Simulation summary

We ran PBEsol on Au3V(100) (space group #129) (7.8 Å thick) and found that its DOS within ~0.2 eV of EF is 0.575 states/eV per atom. When Al4AuPd(101) (space group #123) (10.3 Å thick) is calculated with optB88-vdW, the electron work function is 4.3 eV. We ran r2SCAN+D3(BJ)-ATM on the (10-11) surface of La6NbO12 (space group R-3) (13.2 Å film) and found that its surface energy is 1.1 J/m2. When AlRuCo3Ti3 (space group #20) is calculated with r2SCAN+rVV10, the DOS within ~0.4 eV of EF is 0.394 states/eV per atom, the spin polarisation near the Fermi level is 79.50 % and the largest on-site spin moment is 1.213 μ_B. When AlScAgLiSe4 (space group #82) is calculated with HSE06, the calculated electronic band gap is 3.1 eV. When Hg substituting for Cd in PrNi4Cd (space group F-43m) (1 in 4) is calculated with PBEsol, the DOS within ~0.4 eV of EF is 1.738 states/eV per atom, the spin polarisation near the Fermi level is 69.53 %, the total spin magnetic moment of the cell is 4.077 μ_B and the largest on-site spin moment is 1.631 μ_B. We ran HSE06 on a (110) film of Sc2ZnGa (about 9 Å thick, with In for the outermost Ga) and found that its calculated electronic band gap is 0.0 eV. We ran WC on Cu substituting for Ni in Hf2Ni (space group I4/mcm) (25% Cu) and found that its DOS within ~0.4 eV of EF is 1.136 states/eV per atom. We ran HSEsol on a 2D form of AsP (space group #166) (1 layer thick) and found that its calculated lowest direct band-gap energy E_dir is 2.867 eV. As measured, bulk P0.5As0.5 (alloy, Cmce) has a band gap of 0.26 eV (absorption edge from polarised infrared reflection). We ran PBEsol on a neutral vacant Cs site (VCs) in PtNaCsAs2 (space group #15) (30-atom supercell, referenced to the pure elements) and found that its E_f is 1.7 eV. We ran r²SCAN on a neutral vacant F site (VF) in CoInF6 (space group #148) (32-atom simulation cell) (remark: doubtful: the cells may differ in a second way, such as a distortion that only some of them made, so their differences needn't come from the stated change) and found that its DOS within ~0.4 eV of EF is 0.210 states/eV per atom. When a neutral vacant Mg site (VMg) (site 4 of 5) in HfMg14Ca (space group #123) (32-atom supercell, referenced to the pure elements) is calculated with MACE-MPA-0 (machine-learned potential), the E_f is 1.3 eV. When a 2D form of VMo2Se5Te (space group #8) (N = 2 layers) is calculated with r2SCAN+D3(BJ), the cleavage energy is 0.5 J/m2. We ran HSE06 on GaNi2Zr2Sb (space group #122) and found that its electron effective mass m* is 0.45 m_0. When Au6GeBi2(0001) (space group #164) (17.4 Å thick) is calculated with PBEsol, the surface energy is 0.8 J/m2. When the (001) surface of PuSb (space group Fm-3m) (12.3 Å film) is calculated with HSE12, the calculated electronic band gap is 0.0 eV. We ran PBEsol on a (110)-cut slab of Al3CuFe2 (thickness ~8 Å, Au replacing the outermost Cu atoms) and found that its electron work function is 4.9 eV. We ran PBEsol on Zn2HgTe3 (space group #44) and found that its shear sound speed (polycrystalline) is 1.750 km s⁻¹ and its Debye temperature derived from elastic moduli is 187.8 K. We ran MEAM (force field) on the (100) surface of TiPd7 (space group I4/mmm) (7.7 Å film) and found that its surface energy is 2.1 J/m2. We ran N12 on AgSc5S8 (space group #216) and found that its enthalpy of formation is -1.6 eV/atom. When Zn substituting for Au in Sc3CoAu2 (space group P4/mmm) (25% Zn) is calculated with WC (remark: doubtful), the total spin magnetic moment of the cell is 0.865 μ_B. We ran WC on Ga2Cs2P2O (space group #12) and found that its cell volume per atom is 24 Å3/atom. When Al8Nb4ZrHf (space group #123) is calculated with SevenNet-0 (machine-learned potential), the B0 is 124 GPa. We ran r2SCAN+SOC on Al2IrSc(001) (space group #63) (3.5 Å thick) and found that its DOS within ~0.2 eV of EF is 0.652 states/eV per atom. We ran r²SCAN on a P atom occupying a C lattice site (PC) (site 1 of 3) in SnSi5C3Ge3 (space group #25) (1/12 substitution) and found that its energy of substitution is -0.7 eV. We ran r²SCAN on Mg2Ir2Li3Zn (space group C222) and found that its mean nearest-neighbour (NN) distance of lithium for a coordination number of 12 is 2.722 Å. When Cu5Mo(110) (space group #123) (5.4 Å thick) is calculated with HSE06 (remark: doubtful: it includes the strain energy of another functional's geometry), the surface energy is 1.9 J/m2. When Sb substituting for Zn (site 2 of 6) in MgZn6Se5Te2 (space group R3m) (1 in 18) is calculated with PBEsol, the energy of substitution is 2.4 eV. When the (100) surface of ZrSe2 (space group Pca21) (13.3 Å film) is calculated with PBEsol, the calculated lowest direct band-gap energy E_dir is 0.954 eV. In the lab, bulk ZrSe2 (P-3m1) shows a smallest direct gap of 1.61 eV. We ran HSE06 on a Se atom occupying a Sb lattice site (SeSb) (site 1 of 2) in hexagonal GeSb4Te7 (1/16 substitution) and found that its calculated largest gap near EF is 0.456 eV and its calculated HOMO-LUMO gap is 0.000 eV. In the lab, GeSb4Te7 (amorphous) shows an optical gap of 0.5 eV (film, optical transmission). When Y4CSeS2 (space group #10) is calculated with PBEsol, the DOS within ~0.4 eV of EF is 0.281 states/eV per atom, the G_VRH is 65.62 GPa, the aggregate Young's modulus Y (VRH) is 161.5 GPa and the Poisson's ratio from the Hill-averaged bulk and shear moduli is 0.231. When S substituting for O in Cu2CdO4 (space group I41/a) (1 in 16) is calculated with r2SCAN+D3(BJ)-ATM, the calculated largest gap near EF is 0.413 eV and the calculated HOMO-LUMO gap is 0.413 eV.